## fcc copper
PW91 results
DOS within ~0.2 eV of E_F: 0.303 states/eV per atom
average v_F: 10.98 10⁵ m/s

## TaWAl10 [P312], neutral Al vacancy (site 1 of 5), 36-atom cell
PW91 results
remark: doubtful
DOS within ~0.4 eV of E_F: 0.386 states/eV per atom

## (001) cubic zirconium mononitride surface, d_slab = 6.9 Å
PBE results
vacuum work function: 2.22 eV
observed: ZrN (Fm-3m): work function 3.9 eV

## tetragonal PtTl2 [I4/mcm, No. 140], neutral Tl on the Pt site, 24-atom supercell
LDA results
DOS within ~0.4 eV of E_F: 0.463 states/eV per atom

## (101) tetragonal Ca3Cu2O4Cl2 surface [I4/mmm, No. 139], d_slab = 7.6 Å
PBE results
surface energy per unit area: 0.73 J m⁻²

## rhombohedral GaAsP2Se6 [R3, No. 146], nanosheet, 4-layer-thick film
PBE+rVV10L results
remark: doubtful
IP: 4.97 eV

## rock-salt GeTe [Fm-3m], (100) surface, 12.0 Å film
LDA results
IP: 4.39 eV

## InGaNAs, thin (11-20)-oriented layer, about 7 Å thick, orientation given in the ordered crystal's axes, with antimony in place of the outermost arsenic
HSEsol results
computed energy gap: 0.44 eV

## (001) rocksalt magnesium sulphide surface, d_slab = 10.4 Å
MS2 results
conduction band minimum below the vacuum level: 2.31 eV

## tetrataenite (NiFe), (110) facet, d_slab = 7.0 Å
PET-OMat-S (machine-learned potential) results
surface energy per unit area: 2.49 J m⁻²

## hcp gold
PET-MAD-S 1.6 (machine-learned potential) results
mean atomic volume: 17.9 Å^3/atom
observed: volume 17.77 Å³/atom (diffraction)

## (111) fcc cobalt surface, d_slab = 10.1 Å
PET-OMat-S (machine-learned potential) results
surface energy per unit area: 2.07 J m⁻²
observed: Co (Fm-3m): mean surface energy 1.95 J/m² (solid-vapour, near melting point)

## BaSi2 [P6/mmm], neutral Ba vacancy, 36-atom cell
PBEsol results
DOS within ~0.4 eV of E_F: 0.559 states/eV per atom

## orthorhombic BaThBr6 [Pmma, No. 51], La replacing Th, 1 of 4 replaced
r2SCAN results
remark: doubtful: it includes the strain energy of another functional's geometry
substitution energy E_sub: 1.16 eV

## HfTaSe2Te2 [Pm], sheet, 2 layers
PBE+D3(BJ) results
remark: doubtful
vacuum work function: 4.37 eV

## orthorhombic TiTaSi4 [F222, No. 22], neutral Ta vacancy, 36-atom supercell
r2SCAN results
DOS within ~0.4 eV of E_F: 0.311 states/eV per atom